DFT results

Q: What does optB88-vdW give for MnFeBaP2 (space group #119)?
A: The magnetization M is 0.20 Bohr magnetons per atom.

Q: What does AM05 give for Sr2ZrIrO6 (space group C2/m)?
A: The magnetization M is 0.04 Bohr magnetons per atom.

Q: What does r2SCAN+D3(BJ) give for VMo3S7Te (space group P3m1)?
A: The magnetization M is 0.08 Bohr magnetons per atom.

Task: estimate the rMS-RPBEl result for VFeSc2O6 (space group #146).
Answer: magnetization M 0.63 Bohr magnetons per atom

Task: estimate the HSE12 result for CoIn (space group C2/m).
Answer: magnetization M 0.95 Bohr magnetons per atom

Task: estimate the PBEsol result for Sn4Co3 (space group #12) (ferromagnetic configuration).
Answer: magnetization M 0.14 Bohr magnetons per atom

Task: estimate the PBEsol result for V3TiO8 (space group #6) (strained +3.6% in shear between [100] and [010]).
Answer: magnetization M 0.25 Bohr magnetons per atom

Q: What does HSE06 give for Zn6RuFe (space group #63) (strained +0.75% in shear between [010] and [001])?
A: The magnetization M is 0.00 Bohr magnetons per atom.

Task: estimate the PBEsol result for USbTe (space group #139).
Answer: magnetization M 0.80 Bohr magnetons per atom
In the lab, USbTe (P4/nmm) shows a saturation moment per atom of 0.64 μB (5 K, spontaneous moment from easy-axis magnetisation).

Task: estimate the WC result for Co2Ta (space group #227) (at a pressure of 12 GPa).
Answer: magnetization M 0.14 Bohr magnetons per atom

Q: What does r2SCAN give for Al5CoMn4 (space group #123)?
A: The magnetization M is 1.05 Bohr magnetons per atom.

Task: estimate the HSE12s result for TaFeBa2O6 (space group #123) (+0.8% (001) biaxial strain) (remark: not the ground state).
Answer: magnetization M 0.50 Bohr magnetons per atom

Task: estimate the HSE06 result for Pd6MnTa (space group #187).
Answer: magnetization M 0.57 Bohr magnetons per atom

Task: estimate the LDA result for In5Fe (space group #140).
Answer: magnetization M 0.34 Bohr magnetons per atom

Q: What does rMS-RPBEl give for GaNi7 (space group #139)?
A: The magnetization M is 0.44 Bohr magnetons per atom.

Task: estimate the rVV10 result for NiPdCo2Fe6 (space group #99).
Answer: magnetization M 2.02 Bohr magnetons per atom

Task: estimate the LDA result for HfTi2VO8 (space group C222) (+1.6% biaxial strain in the (100) plane).
Answer: magnetization M 0.08 Bohr magnetons per atom

Q: What does HSE06 give for Fe3CoPtNi7 (space group Pmmm) (+1% biaxial strain in the (001) plane, other dimensions held)?
A: The magnetization M is 1.50 Bohr magnetons per atom.

Q: What does AM05 give for Ni3Ru5 (space group #229)?
A: The magnetization M is 0.06 Bohr magnetons per atom.

Task: estimate the HSE06 result for Mn2CoMg (space group F-43m) (on the lattice of Mn2CoAl) (remark: doubtful).
Answer: magnetization M 0.25 Bohr magnetons per atom

Q: What does r2SCAN+rVV10 give for Pd7Co (space group #225) (constrained to the CoFe7 lattice)?
A: The magnetization M is 0.52 Bohr magnetons per atom.

Q: What does r2SCAN+rVV10 give for Ca2VO4 (space group I4/mmm)?
A: The magnetization M is 0.14 Bohr magnetons per atom.

Task: estimate the HSE06+D3(BJ) result for Ti2VS4Te2 (space group P3m1) (on the lattice of W2VS4Te2).
Answer: magnetization M 0.14 Bohr magnetons per atom

Q: What does MS-B86bl give for FeCo15Ni4 (space group P4/mmm) (at 7.5 GPa)?
A: The magnetization M is 1.58 Bohr magnetons per atom.